Calculated properties

At the vdW-DF-C09 level, intermetallic LaAl (Pm-3m, cubic) shows a D(E) averaged from about 0.2 eV below to about 0.2 eV above E_F of 0.462 states/eV per atom and an average Fermi velocity of 4.026 10⁵ m/s.

According to HSE12, intermetallic Pt2Ag (P-3m1, trigonal) has a D(E) averaged from about 0.2 eV below to about 0.2 eV above E_F of 0.570 states/eV per atom and an average Fermi velocity of 7.463 10⁵ m/s.

According to GGA-PBEsol, intermetallic NiCu (Pm-3m, cubic) has a D(E) averaged from about 0.2 eV below to about 0.2 eV above E_F of 1.635 states/eV per atom, an average Fermi velocity of 1.865 10⁵ m/s, an electron spin polarization in an energy window around E_F of -41.18 % and a largest atomic spin magnetic moment of 0.176 μ_B.

According to r2SCAN+rVV10, Sr2Ru4Ge2AsP (Amm2) (remark: doubtful) has a D(E) averaged from about 0.2 eV below to about 0.2 eV above E_F of 0.427 states/eV per atom.

According to HSE06, AlGeSb (P-3m1, trigonal) (in the GaGeSb lattice) has a D(E) averaged from about 0.2 eV below to about 0.2 eV above E_F of 0.051 states/eV per atom.

According to HISS+SOC, Hf2NbC2N (I4mm) has a D(E) averaged from about 0.2 eV below to about 0.2 eV above E_F of 0.222 states/eV per atom.

At the HISS level, Ti5Ta (P-62m) (remark: doubtful: differences from other cells or methods may come from unequal k-meshes, smearings or other settings) shows a D(E) averaged from about 0.2 eV below to about 0.2 eV above E_F of 0.884 states/eV per atom.

At the WC level, Co4N (Pm-3m) (+1% uniaxial strain along [111]) shows a D(E) averaged from about 0.2 eV below to about 0.2 eV above E_F of 1.357 states/eV per atom, an electron spin polarization in an energy window around E_F of -79.78 % and a largest atomic spin magnetic moment of 1.913 μ_B. Experimentally, Co4N (Pm-3m) has an ordered moment of 1.43 μB (film, for Co, 300 K, XMCD).

According to HSE12s, Ti2Ru2C3N (Cmmm) has a D(E) averaged from about 0.2 eV below to about 0.2 eV above E_F of 0.384 states/eV per atom.

At the r2SCAN+D3(BJ) level, cadmium tin oxide (CdSn3O4) (Amm2, orthorhombic) shows a D(E) averaged from about 0.2 eV below to about 0.2 eV above E_F of 0.030 states/eV per atom.

According to TM, In2Ga3P2Bi3 (R3m, rhombohedral) has a D(E) averaged from about 0.2 eV below to about 0.2 eV above E_F of 0.102 states/eV per atom.

According to r²SCAN, intermetallic Mg6ZnGa (Pm-3, cubic) has a D(E) averaged from about 0.2 eV below to about 0.2 eV above E_F of 0.297 states/eV per atom.

According to GGA-PBEsol, intermetallic VFe5 (Cmmm, orthorhombic) has a D(E) averaged from about 0.2 eV below to about 0.2 eV above E_F of 1.322 states/eV per atom, an electron spin polarization in an energy window around E_F of -2.94 % and a largest atomic spin magnetic moment of 1.079 μ_B.

According to HSE06, intermetallic Fe2RuGa3 (P4/mmm, tetragonal) (remark: doubtful: it relaxed to a cell whose proportions differ from the given one's by over 8%) has a D(E) averaged from about 0.2 eV below to about 0.2 eV above E_F of 0.321 states/eV per atom, an electron spin polarization in an energy window around E_F of -34.30 % and a largest atomic spin magnetic moment of 2.938 μ_B.

According to AM05, intermetallic TiPdPtIn (F-43m, cubic) has a D(E) averaged from about 0.2 eV below to about 0.2 eV above E_F of 0.807 states/eV per atom and an average Fermi velocity of 3.048 10⁵ m/s.

According to mBEEF, copper mercury lead sulfide (Cu2HgPbS4) (I-42m, tetragonal) has a D(E) averaged from about 0.2 eV below to about 0.2 eV above E_F of 0.227 states/eV per atom.